Simulation summary

1. orthorhombic ordered Sn₀.₄Ge₀.₂Si₀.₄ in Imm2, uniaxial [100] strain of +1.2%: PET-OMAD-S (machine-learned potential) atomic volume 26.0 Å3/atom
2. orthorhombic zinc metasilicate (ZnSiO₃) in Ibam: MACE-MPA-0 (machine-learned potential) atomic volume 14.5 Å3/atom; vs observed: ZnSiO3 (C2/c): volume 11.05 Å³/atom (diffraction)
3. orthorhombic ordered Ge₀.₅Si₀.₅O₂ in Cmmm, uniaxial [100] strain of +0.5%: rigid-ion Morse (force field) atomic volume 8.9 Å3/atom
4. B3Al2NP4 in Cm: PBEsol atomic volume 15.3 Å3/atom
5. tetragonal Mn₂FeCo in P4/mmm, uniaxial [001] strain of +1%: MEAM (force field) atomic volume 11.7 Å3/atom
6. rhombohedral ordered Sc₀.₇₅Al₀.₂₅N in R-3m: r²SCAN+rVV10 atomic volume 10.5 Å3/atom
7. monoclinic ordered WS₀.₅Se₁.₅ in P2₁/m: optB88-vdW atomic volume 20.8 Å3/atom
8. tetragonal Y₂Hf₂O₅Se₂ in I4/mmm, pressurized to 4 GPa: r2SCAN atomic volume 16.6 Å3/atom
9. tetragonal Ni₂Cu in I4/mmm: SevenNet-0 (machine-learned potential) atomic volume 13.3 Å3/atom
10. Li2TlPb in Fm-3m: PBEsol atomic volume 20.9 Å3/atom
11. tetragonal Hf₃TiCN₃ in P4mm, under biaxial strain of +2% in the (110) plane: MACE-MPA-0 (machine-learned potential) atomic volume 11.7 Å3/atom
12. hexagonal CsBa₂ in P6₃/mmc: LDA (remark: doubtful) atomic volume 67.5 Å3/atom
13. rhombohedral Ti₃Nb₂CN₄ in R3m, uniaxial [0001] strain of +2%: PET-OMAD-S (machine-learned potential) atomic volume 10.0 Å3/atom
14. ScVAs2Cl2 in Pm: PBE+D3(BJ) atomic volume 21.3 Å3/atom
15. hexagonal copper hydride (CuH) in P6₃mc: CHGNet 0.3.0 (machine-learned potential) atomic volume 8.1 Å3/atom; vs observed: volume 8.36 Å³/atom (diffraction)
16. Lu3V8Ru3Ga in Pm-3m: PBE atomic volume 16.4 Å3/atom